formula; space group; case; functional; remark; result; experimental value
2H-elemental silicon; -; -; GFN1-xTB (tight binding); -; "shear modulus (Hill average) 44.82 GPa; Young's modulus (Hill average) 113.9 GPa; energy relative to the diamond structure 17.63 meV/atom; Poisson's ratio (Hill average) 0.271; Vickers hardness (empirical estimate) 6.768 GPa"; "Si (Fd-3m): shear modulus 66.6 GPa (isotropic aggregate from single-crystal elastic data), Young's modulus 179 GPa; Si (cubic, Fd-3m): Knoop hardness 1150 kgf/mm² (298 K); Si (phase not stated): Poisson's ratio 0.22 (isotropic average)"
Lu; P63/mmc; +2% biaxial strain in the (0001) plane; optB88-vdW; -; "density of states within about 0.2 eV of the Fermi level 1.608 states/eV per atom; mean Fermi velocity 3.299 10⁵ m/s; energy relative to the unstrained cell 7.845 meV/atom; mean in-plane stress, positive in tension 2.189 GPa"; -
trilithium arsenide; P6_3/mmc, #194; -; rSCAN; -; energy of formation -0.83 eV per atom; formation enthalpy -340 kJ/mol
WTi3Si2Ge2; Pm; -; DFT-PBEsol; -; volume 15.1 Å³ per atom; -
Ga2InAs3; P3m1, #156; -; PET-MAD-S 1.6 (machine-learned potential); -; "shear modulus (Hill average) 33.85 GPa; Young's modulus (Hill average) 85.30 GPa; elastic constant C11 107.8 GPa; elastic constant C12 36.22 GPa; elastic constant C13 30.22 GPa; elastic constant C33 124.4 GPa"; -
lonsdaleite (carbon); -; 2 GPa; DFT (LDA); -; hole mass (harmonic mean over directions) 0.463 m_e; C (diamond, Fd-3m) at ambient pressure: hole mass 0.75 m_e (300 K, density-of-states)
ReO3-type tungstic oxide; -; uniaxial [001] strain of -3%; vdW-DF-cx; -; volume 13.5 Å³ per atom; unstrained WO3 (P21/c): volume 13.24 Å³/atom (diffraction)
α-quartz SiO2; P3221; -; DFT-PBE; without LO-TO splitting; top optical phonon 1137 cm⁻¹; highest zone-centre phonon 1157 cm⁻¹ (1.5 K, infrared reflectivity fit)
Al2B4N5P; Cm, #8; -; rev-vdW-DF2; -; volume 10.2 Å³ per atom; -
orthorhombic perovskite barium titanium oxide; -; (100) plane strained biaxially by -2%; DFT-PBEsol; without LO-TO splitting; top optical phonon 503 cm⁻¹; unstrained BaTiO3 (Amm2): highest zone-centre phonon 532 cm⁻¹ (Raman scattering)
TiSiO4; F-43m; -; PBE0; -; calculated smallest direct gap 6.777 eV; -
AlMg14Sb; P-6m2, #187; -; SevenNet-l3i5 (machine-learned potential); -; volume 22.5 Å³ per atom; -
WMoO6; Amm2; +2% biaxial strain in the (001) plane, other dimensions held; CHGNet 0.3.0 (machine-learned potential); -; "energy relative to the unstrained cell 11.70 meV/atom; mean in-plane stress, positive in tension 6.417 GPa"; -
Ge8Si7C; Cm, #8; 2 GPa; MACE-MPA-0 (machine-learned potential); -; volume 19.8 Å³ per atom; -
Sc2NiO4; I4/mmm, #139; -; DFT-PBEsol; -; calculated band gap 0.00 eV; -
Sn2GeSi3N8; Pm; -3% biaxial strain in the (001) plane, other dimensions held; PBE0@PBE; -; calculated smallest direct gap 4.123 eV; -